Computed values

ordered Ga0.875Al0.125P (P3m1, trigonal) was studied in DFT (PBEsol), where its cell volume per atom equals 20.1 Å³ per atom.
MgCdZn8Se10 (P3m1) was studied in DFT-LDA, where its calculated smallest direct gap equals 0.726 eV.
the sodium silver chloride NaAgCl2 (P3m1, trigonal) was studied in DFT-LDA, where its cell volume per atom equals 20.2 Å³ per atom.
GeSiCSn (R3m, rhombohedral) (-1% (0001) biaxial strain) was studied in DFT (PBE), where its cell volume per atom equals 18.7 Å³ per atom.
Within DFT (PBE), Y2TaNbO8 (P2) (at 12 GPa) (remark: doubtful: the k-points may have missed a band edge, or a crossing of bands) is found to have a CBM effective mass of 3.22 mₑ.
beta-Si3N4 (P63/m) (+3% biaxial strain in the (11-20) plane, other dimensions held) was studied in DFT (PBEsol), where its average nearest-neighbour interatomic distance equals 1.764 Å, its minimum distance from Si to its nearest neighbors equals 1.759 Å and its distance from Si to its farthest first-shell neighbor equals 1.786 Å.
Within GFN1-xTB (tight binding), ordered Ga0.2Al0.8As (R3m, rhombohedral) (+3.6% (0001) biaxial strain) is found to have a cell volume per atom of 23.2 Å³ per atom.
Within DFT (PBE), the niobium platinum nickel silicide Nb2PtNiSi2 (P21/m, monoclinic) is found to have a ΔH_f of -0.77 eV/atom.
Within GW (G0W0 from PBE), the zinc tin oxide ZnSnO2 (I4mm, tetragonal) is found to have a calculated energy band gap of 2.06 eV.
BaAg2PAs (I4mm, tetragonal) was studied in DFT-LDA, where its cell volume per atom equals 21.0 Å³ per atom.
Within PBEsol+SOC, GaAl3P2As2 (Pm, monoclinic) (under uniaxial strain of +2.4% in the [001] direction, other dimensions fixed) is found to have a CBM effective mass of 0.16 mₑ.
Within DFT (PBE), Ta2Nb2CN3 (P4/mmm, tetragonal) (at 4 gigapascals) is found to have a DOS within ~0.2 eV of E_F of 0.471 states/eV per atom.
CsKGe2Br6 (Pm, monoclinic) (lattice parameters set to CsRbGe2Br6 values) was studied in r2SCAN+D3(BJ), where its CBM effective mass equals 0.62 mₑ.
KLaTi2O6 (Pmm2) was studied in r2SCAN meta-GGA (remark: doubtful), where its direction-averaged hole mass m_h (harmonic mean) equals 1.377 mₑ.
Within DFT (PBEsol), the lutetium samarium telluride LuSmTe2 (R-3m, rhombohedral) is found to have a ΔH_f of -1.44 eV/atom.
the iron cobalt zinc silicide FeCoZnSi (F-43m, cubic) (at 9 gigapascals) was studied in SCAN, where its net spin moment equals 0.98 Bohr magnetons per atom.
Within DFT (PBEsol), an isolated sheet of LiSbSe2 (-1% equibiaxial in-plane strain) is found to have a strain-induced change in total energy of 2.101 meV/atom and an average in-plane stress (tensile positive) of -1.683 N/m.
Hf2Zr4CS5 (P3m1, trigonal) was studied in SevenNet-0 (machine-learned potential) (remark: doubtful: it relaxed to a cell whose proportions differ from the given one's by over 8%), where its second-order elastic constant C44 equals 43.40 GPa, its Voigt-Reuss-Hill Poisson ratio ν_VRH equals 0.344, its isotropic aggregate V_P equals 5.205 km/s, its S-wave velocity of the polycrystalline material equals 2.541 km/s and its elastic-constant Debye temperature T_D equals 330.9 K.
rocksalt HfN (Fm-3m, cubic) (+1.5% (001) biaxial strain) was studied in DFT (PBE), where its DOS within ~0.2 eV of E_F equals 0.319 states/eV per atom, its ⟨v_F⟩ equals 10.38 10⁵ m/s, its strain-induced change in total energy equals 9.937 meV/atom and its direction-averaged in-plane stress σ_ip (positive for tension) equals 8.821 GPa.
W3MoS2Se6 (P3m1, trigonal) (-0.8% (0001) biaxial strain) was studied in CHGNet 0.3.0+D3(BJ) (machine-learned potential), where its strain-induced change in total energy equals 1.631 meV/atom and its direction-averaged in-plane stress σ_ip (positive for tension) equals -1.601 GPa.
Within DFT (PBE), LaTiO2S (P4/mmm) is found to have an a-axis length of 4.001 Å, a c lattice constant of 4.800 Å, a crystal density of 5.422 g cm⁻³ and an average nearest-neighbour interatomic distance of 2.246 Å.
10H-ZnS (uniaxial strain ∥ [11-20]: -1.5%) was studied in PET-MAD-S 1.6+D3(BJ) (machine-learned potential), where its cell volume per atom equals 19.2 Å³ per atom. In experiments on unstrained ZnS (10-layer polytype, P63mc), the volume is 19.76 Å³/atom (diffraction).
the silver selenide Ag2Se (I4/mmm, tetragonal) (-0.5% (001) biaxial strain) was studied in DFT (PBE), where its minimum optical phonon frequency ω_min at the Γ point (imaginary modes negative) equals 40.99 cm-1.
the sodium copper niobium oxide NaCuNb2O6 (R3, rhombohedral) was studied in DFT-LDA, where its CBM effective mass equals 0.99 mₑ.
Within HSE06@PBE, the magnesium cadmium zinc oxide Mg3CdZn2O6 (Cm, monoclinic) is found to have a calculated energy band gap of 3.15 eV.
Within DFT (PBEsol), Pt2Ni2GeSi3 (Pm, monoclinic) (-2.4% biaxial strain parallel to (010), zero out-of-plane strain) is found to have a DOS within ~0.2 eV of E_F of 0.250 states/eV per atom, a strain-induced change in total energy of 20.56 meV/atom and a direction-averaged in-plane stress σ_ip (positive for tension) of -10.53 GPa.
Within PW91, Ba2ScSbS6 (Fm-3m, cubic) is found to have a calculated energy band gap of 0.00 eV.
LaYGa2O6 (R32) was studied in DFT-LDA, where its calculated energy band gap equals 3.30 eV.
GdNi2B2C (I4/mmm, tetragonal) was studied in DFT (PBEsol), where its cell volume per atom equals 10.7 Å³ per atom.
Al3In (Pm-3m) was studied in DFT-LDA (remark: without LO-TO splitting), where its maximum zone-center phonon frequency (no LO-TO splitting) equals 251 cm-1.
Within DFT-LDA, Cu6B2C3O3 (Pmm2) is found to have a DOS within ~0.4 eV of E_F of 0.302 states/eV per atom.
Within DFT (PBE), Hg3Ga intermetallic (P63/mmc, hexagonal) is found to have an a-axis length of 6.758 Å, a c lattice constant of 5.051 Å, a crystal density of 11.16 g cm⁻³ and an average nearest-neighbour interatomic distance of 3.169 Å.